DFT results

CsIrO2 in R-3m by HSE06 hybrid DFT -> calculated band gap 2.9 eV
MgTe (magnesium telluride) in R3̄m, #166, uniaxial [112̄0] strain of +1% by rVV10 -> volume 33 Å³ per atom; vs measured: unstrained MgTe (P63mc): volume = 32.42 Å³/atom (diffraction)